Calculated properties

At the DFT (PBEsol) level, orthorhombic Ge$_3$Si$_5$ (space group Amm2) (on the lattice of Pb3Si5) shows an average nearest-neighbor distance ⟨d$_{NN}$⟩ of 2.532 Å and a mean first-shell distance at the Ge site of 2.615 Å. At the LAK level, an isolated sheet of TiHfAs$_2$Br$_2$ (+2% biaxial strain in its plane) (remark: doubtful) shows an E$_{vac}$ − E$_{VBM}$ of 5.58 eV. At the DFT (r2SCAN) level, InBAlAs3 (space group Cm) shows a hole effective mass m$_h$* harmonically averaged over directions of 0.165 m₀. According to DFT (r2SCAN), monoclinic SnIr$_3$Nb$_3$GeSi$_2$ (space group Pm) has a near-Fermi-level density of states (DOS, window half-width ≈ 0.2 eV) of 0.576 states/eV per atom. At the DFT (PBE) level, tetragonal MnCaSi (space group P4/nmm) (+1.5% uniaxial strain along [001]) shows a near-Fermi-level density of states (DOS, window half-width ≈ 0.2 eV) of 0.708 states/eV per atom, a spin polarization near the Fermi level of -13.00 % and a largest atomic spin magnetic moment of 2.063 μB. Experiment gives unstrained MnCaSi (P4/nmm) an ordered moment of 2.84 μB (powder, for Mn, neutron diffraction). At the DFT (r2SCAN) level, tetragonal NiMg$_2$F$_6$ (space group P4$_2$/mnm) shows a largest atomic spin magnetic moment of 1.780 μB. At the DFT (PBE) level, monoclinic GeSi$_2$N$_4$ (space group P2$_1$/m) shows an a-axis length of 7.793 Å, a unit-cell parameter b of 2.985 Å, a unit cell dimension c of 7.824 Å, a density ρ of 3.881 g/cc, an average nearest-neighbor distance ⟨d$_{NN}$⟩ of 1.758 Å and an interaxial angle β in the conventional cell of 119.7 deg. According to DFT (r2SCAN), half-Heusler NiHfSi (+1.5% biaxial strain in the (001) plane) has a hole effective mass m$_h$* harmonically averaged over directions of 0.551 m₀. At the PET-OMAD-S (machine-learned potential) level, monoclinic Sr$_4$IBr$_7$ (space group Cm) (remark: without LO-TO splitting) shows a highest Γ-point phonon frequency of 154 cm⁻¹. At the rev-vdW-DF2 level, Pb2Sc2Se5 (space group P3m1) (P3m1 order with 29% unlike pairs) shows a near-Fermi-level density of states (DOS, window half-width ≈ 0.4 eV) of 0.369 states/eV per atom and an energy measured from that of the P$\bar{3}$m1 ordering with an unlike-pair fraction of 29% of 63.17 meV/atom. According to GFN1-xTB (tight binding), NbMoSe2S2 (space group P3m1) (-1.5% uniaxial strain along [1-100], other dimensions held) has a near-Fermi-level density of states (DOS, window half-width ≈ 0.2 eV) of 0.766 states/eV per atom, a strain energy E$_s$ of 1.380 meV/atom and an applied uniaxial stress (σ > 0 for tension) of -1.827 GPa. At the SevenNet-0 (machine-learned potential) level, CuInCr2Se6 (space group R3) (remark: doubtful: it relaxed to a cell whose proportions differ from the given one's by over 8%) shows a lowest Γ-point phonon frequency excluding acoustic modes (imaginary reported as negative) of 37.63 cm⁻¹.